First-principles data

At the DFT (r2SCAN) level, LiCuP$_{2}$N$_{4}$ (Pc) shows a shear modulus of elasticity of 113 GPa and a Young's modulus E of 279 GPa.
At the DFT (r2SCAN) level, LiRh$_{4}$In$_{3}$Ga$_{2}$ (Cmmm) shows a shear modulus of elasticity of 61 GPa and a Young's modulus E of 160 GPa.
At the DFT (r2SCAN) level, Hf$_{2}$V$_{3}$Re (P6$_{3}$/mmc) shows a shear modulus of elasticity of 46 GPa.
According to DFT (r2SCAN), NbV$_{3}$O$_{10}$ (P2$_{1}$) has a shear modulus of elasticity of 36 GPa and a Young's modulus E of 81 GPa.
According to DFT (r2SCAN), ScTi$_{3}$S$_{6}$ (P-1) has a shear modulus of elasticity of 47 GPa and a Young's modulus E of 115 GPa.
According to r2SCAN+rVV10, TeSO5 (P212121) has a shear modulus of elasticity of 25 GPa and a Young's modulus E of 54 GPa.
At the DFT (r2SCAN) level, MnCo2Pt3 (Cmmm) shows a shear modulus of elasticity of 89 GPa and a Young's modulus E of 232 GPa.
According to DFT (r2SCAN), Tl4CdO3 (R-3m) has a shear modulus of elasticity of 13 GPa and a Young's modulus E of 33 GPa.
According to r2SCAN+rVV10, MgTa6S3 (I4/mmm) has a shear modulus of elasticity of 47 GPa and a Young's modulus E of 123 GPa.
According to r2SCAN+rVV10, Ga$_{2}$Ge$_{2}$AsTe (R3m) has a shear modulus of elasticity of 30 GPa and a Young's modulus E of 74 GPa.
At the DFT (PBEsol) level, Zr2CdN (P63/mmc) shows a shear modulus of elasticity of 75 GPa and a Young's modulus E of 189 GPa.
At the DFT (r2SCAN) level, Co$_{2}$FeSi (Cmcm) shows a shear modulus of elasticity of 119 GPa and a Young's modulus E of 302 GPa.
At the DFT (r2SCAN) level, Al$_{2}$Ge$_{3}$O$_{9}$ (P321) shows a shear modulus of elasticity of 54 GPa and a Young's modulus E of 139 GPa.
At the r2SCAN+rVV10 level, Cs$_{2}$Ba$_{2}$SrO$_{4}$ (C2/m) shows a shear modulus of elasticity of 13 GPa and a Young's modulus E of 34 GPa.
At the DFT (r2SCAN) level, Fe$_{7}$Pd$_{3}$ (P4/mmm) shows a shear modulus of elasticity of 34 GPa and a Young's modulus E of 96 GPa. In experiments on Fe7Pd3 (alloy, Fm-3m), the Young's modulus is 72 GPa (295 K, vibrating reed).
At the DFT (r2SCAN) level, SrZn$_{3}$Ti$_{4}$O$_{12}$ (Im-3) shows a shear modulus of elasticity of 116 GPa and a Young's modulus E of 297 GPa.
According to DFT (r2SCAN), lithium potassium tungstate (Cc) has a shear modulus of elasticity of 14 GPa and a Young's modulus E of 34 GPa.
According to DFT (LDA), Ni$_{11}$AuSn$_{4}$Te$_{8}$ (P6$_{3}$/mmc) has a shear modulus of elasticity of 30 GPa and a Young's modulus E of 79 GPa.
At the r2SCAN+rVV10 level, Ho$_{2}$OCl$_{3}$ (C2/m) shows a shear modulus of elasticity of 26 GPa and a Young's modulus E of 66 GPa.
According to DFT (r2SCAN), Pr$_{2}$ScGaO$_{6}$ (P2$_{1}$/c) has a shear modulus of elasticity of 86 GPa and a Young's modulus E of 223 GPa.
According to DFT (r2SCAN), TiCo7Ga16 (I4/mmm) has a shear modulus of elasticity of 58 GPa and a Young's modulus E of 149 GPa.
According to r2SCAN+rVV10, La$_{2}$BeB$_{7}$ (Pnma) has a shear modulus of elasticity of 131 GPa and a Young's modulus E of 303 GPa.
At the r2SCAN+rVV10 level, Ag$_{12}$Te (P4/nmm) shows a shear modulus of elasticity of 23 GPa and a Young's modulus E of 65 GPa.
According to DFT (r2SCAN), Nb$_{7}$In$_{2}$C$_{6}$ (R-3m) has a shear modulus of elasticity of 126 GPa and a Young's modulus E of 317 GPa.
According to r2SCAN+rVV10, barium oxide (P-6m2) has a shear modulus of elasticity of 23 GPa and a Young's modulus E of 62 GPa. Measurements on BaO (Fm-3m) find a shear modulus of 36.7 GPa.
According to DFT (r2SCAN), Li17Zn15N16 (I-43m) has a shear modulus of elasticity of 91 GPa and a Young's modulus E of 220 GPa.
According to DFT (r2SCAN), LiIrGaAl (F-43m) has a shear modulus of elasticity of 54 GPa and a Young's modulus E of 145 GPa.
According to DFT (r2SCAN), NdCuO3 (C2/m) has a shear modulus of elasticity of 56 GPa and a Young's modulus E of 148 GPa.
According to DFT (r2SCAN), LiNbO3-type zinc metagermanate (R3c) has a shear modulus of elasticity of 115 GPa and a Young's modulus E of 295 GPa.
According to DFT (r2SCAN), cobalt digermanide (Fm-3m) has a shear modulus of elasticity of 41 GPa and a Young's modulus E of 112 GPa.
At the DFT (r2SCAN) level, MnRh$_{4}$Ga$_{3}$ (Fd-3m) shows a shear modulus of elasticity of 95 GPa and a Young's modulus E of 246 GPa.
At the r2SCAN+rVV10 level, Rb$_{4}$Zr$_{5}$O$_{12}$ (R-3) shows a shear modulus of elasticity of 34 GPa and a Young's modulus E of 89 GPa.